Computed values

Task: estimate the HSE result for the (11-20) surface of Cd3HgTe4 (space group P3m1) (11.5 Å film).
Answer: computed band gap 1.85 eV
When Cd0.75Hg0.25Te (alloy, F-43m) is measured, the optical gap is 1.15 eV (film, electrodeposited as x = 0.72, annealed at 300 C with Hg loss, optical absorption).

Q: What does rVV10 give for an atomically thin sheet of Nb2AgF12 (space group P-1, triclinic) (1 monolayer)?
A: The density of states within about 0.2 eV of the Fermi level is 0.375 states/eV per atom.

Task: estimate the GGA-PBEsol result for the neutral Rh vacancy (VRh) (site 1 of 3) in Mo3Rh5 (space group Amm2, orthorhombic) (32-atom simulation cell).
Answer: density of states within about 0.4 eV of the Fermi level 0.826 states/eV per atom

Q: What does HSE give for Pt substituting for Cu in ZrRh2Cu (space group P4/mmm) (1 in 8)?
A: The substitution energy is -0.66 eV.

Q: What does r2SCAN+rVV10 give for Zn incorporated on the Co sublattice (ZnCo) in PtCoO2 delafossite (1/7 substitution)?
A: The substitution energy is 0.36 eV.

Task: estimate the HSE result for AgTlO2 (space group R-3m, rhombohedral) (remark: doubtful).
Answer: computed band gap 0.26 eV

Task: estimate the r²SCAN result for CaLa5 (space group P4/mmm).
Answer: density of states within about 0.2 eV of the Fermi level 1.482 states/eV per atom

Q: What does HSE give for the (110) face of TaPt (space group P4/nmm, tetragonal) (film thickness 9.4 Å) (remark: doubtful: it includes the strain energy of another functional's geometry)?
A: The surface energy is 2.28 J/m2.

Task: estimate the LDA result for HgGa2Te2Se2 (space group P1, triclinic).
Answer: energy of formation -0.37 eV/atom

Q: What does LDA+U give for DyCuAs2 (space group P4/nmm, tetragonal)?
A: The spin polarisation near the Fermi level is 1.90 % and the largest spin moment on one atom is 5.008 μB.
Measurements on it find an ordered moment of 10 μB (for Dy, give or take 1, at 2.5 K, by neutron diffraction, on a polycrystal).

Task: estimate the r²SCAN result for the (010) surface of Ba2CaWO6 (space group C2/m) (5.9 Å film).
Answer: computed band gap 3.14 eV
Experiment gives bulk Ba2CaWO6 (I4/m) an optical gap of 3.6 eV (at room temperature, from the onset of optical absorption).

Task: estimate the LDA result for the (110) face of Rb2TcCl2I4 (space group C2/m, monoclinic) (film thickness 12.2 Å) (remark: doubtful: it includes the strain energy of another functional's geometry).
Answer: surface energy 0.15 J/m2